Task: estimate the DFT-PBE result for ordered Cd0.2Zn0.8S (No. 160) (+2.4% (10-10) biaxial strain).
Answer: electron effective mass m* 0.16 m_0

Task: estimate the DFT-PBEsol result for Mg5Se2Te3 (C2/m) (remark: doubtful).
Answer: electron effective mass m* 0.24 m_0

Q: What does DFT-r2SCAN give for K4ZnP2 (No. 20) ((001) in-plane biaxial strain of +4.5%, no out-of-plane cell relaxation)?
A: The electron effective mass m* is 0.27 m_0.

Task: estimate the AM05 result for θ-Al2O3 (No. 12) (sheared by +3% between the [010] and [100] axes).
Answer: electron effective mass m* 0.38 m_0

Task: estimate the DFT-PBE result for AgAlO2 (No. 194) (+1.5% (0001) biaxial strain).
Answer: electron effective mass m* 0.50 m_0

Q: What does SCAN give for Ti4PdPt3Sn4 (No. 215) (sheared by +2.25% between the [110] and [001] axes)?
A: The electron effective mass m* is 1.45 m_0.

Q: What does DFT-PBE give for CaFCl (No. 194) ([1-100] axis strained uniaxially by -0.75%)?
A: The electron effective mass m* is 0.56 m_0.

Task: estimate the DFT-r2SCAN result for B2O3 (R-3c) (+3% biaxial strain in the (0001) plane, other dimensions held).
Answer: electron effective mass m* 0.62 m_0

Q: What does rev-vdW-DF2 give for rutile TiO2 (P42/mnm) (+3% shear strain between [001] and [100]) (remark: doubtful: the cell may not be fully relaxed)?
A: The electron effective mass m* is 0.85 m_0.
As measured, unstrained TiO2 (anatase, I41/amd) has an electron mass of 1 m_e (approximate).

Task: estimate the PBE+D3 result for Ga10P8SbAs (No. 6).
Answer: electron effective mass m* 0.09 m_0

Q: What does mBJ give for Zn6GaAl3O12 (No. 8)?
A: The electron effective mass m* is 0.39 m_0.

Q: What does DFT (LDA) give for BaSrTi2O6 (P4/mmm) (+2.4% biaxial strain in the (110) plane)?
A: The electron effective mass m* is 0.56 m_0.

Task: estimate the DFT-PBE result for 8H-SiC (uniaxial strain ∥ [11-20]: +1.5%, transverse dimensions constant).
Answer: electron effective mass m* 0.39 m_0
In experiments on unstrained SiC (phase not stated), the electron mass is 0.6 m_e (mean value).

Q: What does DFT-PBEsol give for LaScF6 (P-3m1) (remark: doubtful)?
A: The electron effective mass m* is 7.64 m_0.

Task: estimate the DFT-PBEsol result for wurtzite InP (No. 186).
Answer: electron effective mass m* 0.05 m_0
Measurements on InP (P63mc) find an electron mass of 0.078 m_e (nanostructure, along c, magneto-photoluminescence up to 29 T).

Q: What does r2SCAN+D3(BJ) give for BiGaSe2Te (R3m)?
A: The electron effective mass m* is 0.24 m_0.

Q: What does DFT-PBEsol give for MgCdSnGeO6 (No. 146) (+3% (0001) biaxial strain)?
A: The electron effective mass m* is 0.21 m_0.

Q: What does rev-vdW-DF2 give for PbSnSSe (Amm2) (+0.8% uniaxial strain along [100]) (remark: doubtful)?
A: The electron effective mass m* is 0.13 m_0.

Task: estimate the DFT-PBE result for Ga5AlAs6 (No. 21) (+1% (001) biaxial strain) (remark: doubtful: the gap is so narrow that the bands may be inverted).
Answer: electron effective mass m* 0.02 m_0

Task: estimate the DFT-PBEsol result for HfSi5N8 (No. 82) (with the lattice vectors of HfGe5N8).
Answer: electron effective mass m* 0.32 m_0

Task: estimate the r2SCAN+D3(BJ) result for GaBNAs (No. 187).
Answer: electron effective mass m* 0.20 m_0

Task: estimate the DFT-r2SCAN result for InGa2AlO6 (No. 146) ([0001] axis strained uniaxially by -1.5%).
Answer: electron effective mass m* 0.28 m_0

Task: estimate the revPBE result for HgSO4 (No. 216).
Answer: electron effective mass m* 0.81 m_0

Q: What does r2SCAN+D3(BJ) give for SnSiSSe3 (P3m1)?
A: The electron effective mass m* is 0.36 m_0.